Computed values

## Cu2GaBS4 in I-4
DFT-HSE06 results
lattice parameter along the a axis: 5.185 Å
lattice parameter c: 9.814 Å
density: 4.228 g/cm^3
average nearest-neighbor distance: 2.078 Å
shortest Ga–X distance (X in the first shell): 2.287 Å
longest center-to-vertex distance in the Ga coordination polyhedron: 2.287 Å

## indium gallium aluminum antimonide (In3Ga2Al2Sb7) in R3m, rhombohedral
DFT-PBEsol results
remark: without LO-TO splitting
highest-frequency Γ mode without LO–TO splitting: 314 1/cm

## Ca-Rh compound Ca2Rh in I4/mmm, tetragonal
DFT (LDA) results
atomic volume: 24.7 A^3/atom

## lithium beryllium phosphide (LiBeP) in R-3m, rhombohedral
HSE12s results
computed direct gap Eg,dir: 2.891 eV

## cesium palladium hydride (CsPdH3) in P63/mmc, hexagonal
DFT-r2SCAN results
atomic volume: 18.1 A^3/atom

## Ca-Hg-Pb compound Ca2HgPb in Fm-3m, cubic
MACE-MPA-0 (machine-learned potential) results
atomic volume: 28.9 A^3/atom

## Rb2NaAgTiSe4 in C222, orthorhombic
PET-MAD-S 1.6+D3(BJ) (machine-learned potential) results
θD^el: 170.2 K

## NaLi3Be2S4 in Cm
DFT-PBEsol results
atomic volume: 15.4 A^3/atom

## NaLaIn2Cl6 in R3
evGW@r²SCAN results
computed direct gap Eg,dir: 7.599 eV

## cubic Mn3Ga in Fm-3m
DFT-r2SCAN results
N(E) within ~0.2 eV of EF: 0.592 states/eV per atom
average electron speed at the Fermi level: 4.000 10⁵ m/s
spin polarization near EF: -9.01 %
highest spin moment of any atom: 3.877 Bohr magnetons
experiment: Mn3Ga (D0_22, I4/mmm): ordered moment = 3.29 μB (for Mn, 2b site, total magnitude, tilted 21 deg from c-axis, neutron diffraction)

## zirconium tantalum aluminum carbide (ZrTaAlC) in P-6m2, hexagonal
DFT-PBEsol results
atomic volume: 15.4 A^3/atom

## mercury lead sulfide (HgPbS) in P3m1, trigonal
RPA@r²SCAN results
remark: doubtful: it includes the strain energy of another functional's geometry
E_f: -0.31 eV per atom

## Sr3AlPO3 in P63/mmc, hexagonal
DFT-PBEsol results
remark: doubtful
mean high-frequency relative permittivity: 5.818
directionally averaged long-wavelength refractive index: 2.412

## cesium zinc tin telluride (Cs2ZnSnTe4) in I-42m, tetragonal
GW (G0W0 from PBE) results
computed E_gap: 1.95 eV

## Cu2CdSnSeS3 in Cm, monoclinic
DFT-PBEsol results
atomic volume: 21.5 A^3/atom

## Mg-Zr-Zn compound MgZrZn2 in Fm-3m, cubic
DFT-r2SCAN results
N(E) within ~0.2 eV of EF: 0.298 states/eV per atom
average electron speed at the Fermi level: 5.880 10⁵ m/s
isotropically averaged Drude plasma energy: 4.252 eV
(ρλ)_avg over directions: 19.00 10⁻¹⁶ Ω m²

## Hf-Pt-Ni-Zn compound HfPtNiZn in F-43m, cubic, under biaxial strain of +2% in the (111) plane, other dimensions fixed
WC results
computed E_gap: 0.00 eV

## LaCuSnS3 in P21/m
DFT-PBEsol results
shortest Cu–X distance (X in the first shell): 2.309 Å
longest center-to-vertex distance in the Cu coordination polyhedron: 2.450 Å

## Ta-W-Ti compound Ta2W2Ti in C2/m, monoclinic
PET-MAD-S 1.6 (machine-learned potential) results
softest optical mode frequency at q = 0 (negative if unstable): 89.85 1/cm

## Pb4CdHgS4Se2 in P1, triclinic
PET-OMat-S (machine-learned potential) results
bulk modulus B: 22 GPa

## molybdenum cobalt phosphide (Mo4CoP) in I422, tetragonal
optB88-vdW results
E_f: -0.21 eV per atom

## MgBePb2As4 in I-4
DFT-HSE06 results
computed direct gap Eg,dir: 0.355 eV

## tungsten zirconium carbide (WZrC2) in P-6, hexagonal
optB86b-vdW results
N(E) within ~0.4 eV of EF: 0.529 states/eV per atom

## FeSi (iron monosilicide) in Pm-3m, cubic, at a pressure of 6 GPa
DFT-PBEsol results
remark: without LO-TO splitting
highest-frequency Γ mode without LO–TO splitting: 350 1/cm
experiment: FeSi (cubic B20, P213) at ambient pressure: highest zone-centre phonon = 454 cm⁻¹ (single crystal, 4 K, far-infrared reflectivity)